Task: estimate the DFT-PBE result for TiSi5C6 (space group R3).
Answer: length of lattice vector a 5.466 Å, c lattice constant 15.21 Å, calculated density 3.296 g/cc and nearest-neighbor distance averaged over all atoms 1.903 Å

Q: What does r2SCAN+rVV10 give for rhombohedral K$_{2}$ClBr (space group No. 166) (-1% biaxial strain in the (0001) plane)?
A: The V/N is 32.3 Å³/atom.

Task: estimate the GFN1-xTB (tight binding) result for rhombohedral GeSi$_{9}$ (space group No. 160) (remark: without LO-TO splitting).
Answer: highest phonon wavenumber at q = 0 (without LO–TO splitting) 444 1/cm

Q: What does DFT-PBEsol give for a free-standing 2D crystal of GaSe (+0.75% biaxial strain in its plane)?
A: The E$_{strained}$ − E$_{unstrained}$ is 0.778 meV per atom and the mean in-plane 2D stress (positive = tensile) is 0.679 N/m.

In the lab, GaAs (F-43m) shows a volume of 22.59 Å³/atom (diffraction).
Q: What does DFT-PBE give for zinc-blende GaAs (space group F-43m)?
A: The V/N is 23.7 Å³/atom.

Task: estimate the GFN1-xTB (tight binding) result for cubic SiSn (space group No. 225) (-1.5% biaxial strain in the (001) plane).
Answer: V/N 19.0 Å³/atom

Experimentally, unstrained Mn2V2O7 (alpha, triclinic, P-1) has an ordered moment of 5.19 μB (single crystal, for Mn, 4 K, single-crystal neutron diffraction refinement).
Q: What does SCAN give for β-Mn$_{2}$V$_{2}$O$_{7}$ (space group No. 12) (+3% biaxial strain in the (100) plane)?
A: The highest spin moment of any atom is 4.284 Bohr magnetons.

Task: estimate the PET-OMat-S (machine-learned potential) result for trigonal MgHgZn$_{2}$S$_{4}$ (space group No. 156) (+2.4% biaxial strain in the (0001) plane).
Answer: E$_{strained}$ − E$_{unstrained}$ 8.346 meV per atom and mean in-plane stress (negative in compression) 2.341 GPa

Q: What does r2SCAN+SOC give for trigonal GaAlAs$_{2}$ (space group No. 156)?
A: The V/N is 22.8 Å³/atom.

Q: What does Tersoff (force field) give for monoclinic CSi$_{7}$ (space group No. 6) (-1.5% uniaxial strain along [100])?
A: The E$_{strained}$ − E$_{unstrained}$ is 2.509 meV per atom and the σ (uniaxial, tension positive) is -3.163 GPa.

Task: estimate the PET-OMat-S (machine-learned potential) result for trigonal InBPSb (space group No. 156).
Answer: V/N 20.7 Å³/atom

Q: What does MACE-MPA-0 (machine-learned potential) give for rhombohedral Zr$_{2}$CN (space group No. 166)?
A: The V/N is 12.6 Å³/atom.

In the lab, GaP (F-43m) shows a Poisson's ratio of 0.307 (zincblende), a Knoop hardness of 9.45 GPa (25 g load, varies by ±1550 MPa with indenter orientation), a longitudinal speed of sound of 6.32 km/s (298 K), a transverse speed of sound of 3.75 km/s and a Debye temperature of 446 K (sphalerite).
Task: estimate the DFT (LDA) result for GaP.
Answer: Voigt-Reuss-Hill Poisson ratio ν$_{VRH}$ 0.241, hardness (Vickers, empirical estimate) 8.516 GPa, polycrystalline longitudinal sound velocity 6.240 km s⁻¹, shear sound speed (polycrystalline) 3.647 km s⁻¹ and Debye temperature from elastic constants 445.7 K

Task: estimate the B3LYP result for tetragonal Ge$_{2}$TiSnO$_{6}$ (space group No. 99).
Answer: calculated direct band gap 4.144 eV

In the lab, unstrained PbSe (Fm-3m) shows a zone-centre TO phonon of 44 cm⁻¹ (300 K).
Q: What does PET-MAD-S 1.6 (machine-learned potential) give for clausthalite (PbSe) (-1% biaxial strain in the (001) plane) (remark: without LO-TO splitting)?
A: The highest phonon wavenumber at q = 0 (without LO–TO splitting) is 59 1/cm.

Q: What does SevenNet-l3i5 (machine-learned potential) give for Ta3NbAl4 (space group I4/mmm)?
A: The G$_{Hill}$ is 29.55 GPa, the polycrystalline Young's modulus (Hill) is 83.56 GPa, the second-order elastic constant C$_{11}$ is 187.1 GPa, the second-order elastic constant C$_{12}$ is 164.5 GPa, the second-order elastic constant C$_{13}$ is 136.0 GPa and the second-order elastic constant C$_{33}$ is 210.9 GPa.

Task: estimate the DFT-r2SCAN result for tetragonal VNbC$_{2}$ (space group No. 123).
Answer: average DOS within approximately ±0.2 eV of the Fermi level 0.509 states/eV per atom and average Fermi velocity 5.160 10⁵ m/s

Q: What does DFT-PBEsol give for monoclinic HfZr$_{2}$Nb$_{2}$N$_{5}$ (space group No. 8) (+3% uniaxial strain along [010]) (remark: doubtful)?
A: The E$_{strained}$ − E$_{unstrained}$ is 11.66 meV per atom.

Q: What does DFT-r2SCAN give for Cu4SeTe3 (space group P-6m2)?
A: The average DOS within approximately ±0.2 eV of the Fermi level is 0.401 states/eV per atom.

As measured, unstrained SnO (P4/nmm) has a volume of 17.48 Å³/atom (diffraction).
Task: estimate the PBE+D3(BJ) result for α-SnO (-1.2% biaxial strain in the (001) plane).
Answer: V/N 17.2 Å³/atom

Q: What does PET-OMat-S (machine-learned potential) give for In4BSb5 (space group Cm)?
A: The Debye temperature from elastic constants is 208.5 K.

Task: estimate the DFT (LDA) result for monoclinic MgCdZn$_{2}$Te$_{4}$ (space group No. 8) (+1.5% biaxial strain in the (001) plane).
Answer: calculated direct band gap 1.158 eV

When AlN (P63mc) is measured, the volume is 10.43 Å³/atom (diffraction).
Q: What does DFT-r2SCAN give for AlN (space group Fm-3m)?
A: The V/N is 8.2 Å³/atom.

Task: estimate the DFT-PBEsol result for Zn3SSeTe (space group P3m1) (remark: doubtful: the gap is so narrow that the bands may be inverted).
Answer: harmonic mean of the directional hole effective masses 0.224 m₀

Task: estimate the MS2 result for rhombohedral NiAg (space group No. 166) (+0.5% uniaxial strain along [0001]) (remark: doubtful).
Answer: average DOS within approximately ±0.2 eV of the Fermi level 1.001 states/eV per atom

Q: What does MACE-MPA-0 (machine-learned potential) give for tetragonal ScLuAl$_{2}$O$_{6}$ (space group No. 121)?
A: The E$_{form}$ is -3.33 eV atom⁻¹.

Q: What does vdW-DF-C09 give for trigonal InGaSbCl (space group No. 156) (at 1 GPa)?
A: The V/N is 24.9 Å³/atom.

Q: What does GFN1-xTB (tight binding) give for wurtzite InP (space group P63mc) (+3% uniaxial strain along [0001])?
A: The E$_{strained}$ − E$_{unstrained}$ is 7.485 meV per atom and the σ (uniaxial, tension positive) is 3.017 GPa.

Q: What does DFT-PBEsol give for Ru2Nb3C2N3 (space group Amm2)?
A: The average DOS within approximately ±0.2 eV of the Fermi level is 0.431 states/eV per atom.

Task: estimate the HSE06@PBE result for In2SeS (space group P3m1).
Answer: calculated direct band gap 1.158 eV

Task: estimate the DFT-PBE result for Zr2GeSiO8 (space group Cmm2) (on the lattice of Zr2TiSiO8).
Answer: nearest-neighbor distance averaged over all atoms 1.900 Å and Ge-site bond length averaged over the 6 nearest neighbours 1.966 Å

Task: estimate the DFT-PBEsol result for tetragonal CaPb$_{2}$Zr$_{3}$O$_{9}$ (space group No. 99) (-1% biaxial strain in the (001) plane).
Answer: strain perpendicular to the (001) plane 1.316 %